First-principles data

[HSEsol] β-GaSe [P63/mmc], +1.6% biaxial strain in the (0001) plane, other dimensions held: calculated smallest direct gap = 1.296 eV [measured: unstrained GaSe (P63/mmc): smallest direct gap = 1.97 eV (powder, diffuse reflectance)]